1. NaNi<sub>5</sub>F<sub>12</sub> (Cmmm): r2SCAN magnetic moment 0.61 μB/atom
2. TiNb<sub>2</sub>CN<sub>2</sub> (P3m1): PBEsol D(E) averaged from about 0.2 eV below to about 0.2 eV above E<sub>F</sub> 0.446 states/eV per atom
3. BaCd<sub>2</sub>S<sub>3</sub> (Cmmm): optB88-vdW mean atomic volume 28.0 Å^3/atom
4. fergusonite lutetium tantalate (C2/c), -1.5% biaxial strain in the (010) plane, other dimensions held: PBE strain energy 8.221 meV per atom, ⟨σ<sub>∥</sub>⟩ (tension positive) -7.128 GPa
5. Hf<sub>3</sub>ZrS<sub>7</sub>Se (Cm), -2.4% uniaxial strain along [010]: PBE+D3(BJ) electron effective mass 0.38 m_0
6. Sr3LuFeO6 (R-3c): PBE+U E<sub>f</sub> -3.04 eV/atom
7. Mn<sub>2</sub>PtPd (Pmmm), +2.4% uniaxial strain along [100]: PET-OMat-S (machine-learned potential) (remark: doubtful: it relaxed to a cell whose proportions differ from the given one's by over 8%) strain energy 2.023 meV per atom, stress along the uniaxial loading direction (positive for tension) 1.494 GPa
8. Pd<sub>3</sub>Fe<sub>2</sub>PtO<sub>8</sub> (P-1): PBE+U maximum local spin moment 4.200 μ_B
9. Sc2V2NiCu (P4/mmm): WC D(E) averaged from about 0.2 eV below to about 0.2 eV above E<sub>F</sub> 0.915 states/eV per atom
10. GeSSe (P2/m), on the lattice of SnSSe: LDA theoretical band gap E<sub>g</sub> 0.00 eV
11. Ga<sub>3</sub>Sb<sub>2</sub>As (P3m1), +1.5% biaxial strain in the (0001) plane, other dimensions held: PBE D(E) averaged from about 0.2 eV below to about 0.2 eV above E<sub>F</sub> 0.038 states/eV per atom
12. Al3P2As (P3m1), +0.75% biaxial strain in the (10-10) plane: GFN1-xTB (tight binding) softest optical mode frequency at q = 0 (negative if unstable) 60.70 1/cm
13. Cu<sub>2</sub>GaInO<sub>4</sub> (P-3m1): vdW-DF-cx softest optical mode frequency at q = 0 (negative if unstable) 35.44 1/cm
14. lautite (CuAsS) (Pnma), -1% biaxial strain in the (010) plane: LDA mean atomic volume 18.3 Å^3/atom; vs experimental value: unstrained CuAsS (Pnma): volume 19.35 Å³/atom (298 K, diffraction)
15. Sc2InGaSe6 (R3): SevenNet-l3i5 (machine-learned potential) (remark: without LO-TO splitting) top zone-centre optical mode 234 1/cm
16. cubic perovskite BaMoO<sub>3</sub> (Pm-3m), at 5 GPa: PET-MAD-S 1.6 (machine-learned potential) softest optical mode frequency at q = 0 (negative if unstable) 154.2 1/cm
17. YRu<sub>2</sub>Si<sub>2</sub> (I4/mmm), at 12 GPa: r2SCAN (remark: without LO-TO splitting) top zone-centre optical mode 461 1/cm
18. SnW<sub>2</sub>O<sub>8</sub> (Cmmm): CHGNet 0.3.0 (machine-learned potential) mean atomic volume 12.2 Å^3/atom
19. Ta<sub>2</sub>PdS<sub>6</sub>, two-dimensional crystal, +1.6% biaxial strain in its plane: LDA average nearest-neighbor distance 2.388 Å, thickness between the outermost atoms 3.584 Å, shortest bond length from S to its first coordination sphere 2.318 Å, longest S bond length in the first coordination shell 2.584 Å
20. Ni<sub>3</sub>Cu<sub>5</sub> (P2/m): EAM (force field) isotropic shear modulus μ (Hill approximation) 61.09 GPa, Young's modulus E in the Hill approximation 161.7 GPa
21. Bi<sub>2</sub>S<sub>3</sub> (bismuth sulfide) (Pnma), +2% uniaxial strain along [010], other dimensions held: LDA theoretical band gap E<sub>g</sub> 1.08 eV; vs experimental value: unstrained Bi2S3 (orthorhombic, Pnma): band gap 1.3 eV
22. Ba2InTaO6 (P4/mmm), -0.5% biaxial strain in the (110) plane: PBE (remark: doubtful) electron effective mass 0.45 m_0
23. ordered Hf<sub>0.5</sub>Ti<sub>0.5</sub>O<sub>2</sub> (P-4m2): PBE mean atomic volume 10.8 Å^3/atom
24. Hf<sub>4</sub>Zr<sub>2</sub>C<sub>3</sub>N<sub>3</sub> (Cm), -2.4% biaxial strain in the (010) plane: PBE cell length a 16.57 Å, cell length b 3.315 Å, length of lattice vector c 5.528 Å, mass density 11.31 g cm⁻³, average nearest-neighbor distance 2.237 Å, shortest bond length from Zr to its first coordination sphere 2.247 Å